Experiment gives Te (P3121) a C44 of 31.3 GPa (single crystal, 295 K, sound velocity), a Poisson's ratio of 0.33 (hexagonal), a longitudinal speed of sound of 2610 m/s (hexagonal, 293 K), a transverse speed of sound of 1.41 km/s (polycrystal, 98% dense, ultrasonic pulse-echo) and a Debye temperature of 152 K (calorimetric, low-temperature limit). With PET-MAD-S 1.6+D3(BJ) (machine-learned potential), we obtain for Te (tellurium) [#152] an elastic constant C44 of 27.72 GPa, a ν (Hill average) of 0.310, a longitudinal wave velocity of the polycrystalline aggregate of 2.407 km s⁻¹, a speed of sound (shear waves, polycrystal) of 1.263 km s⁻¹ and a θ_D from elastic constants of 128.7 K.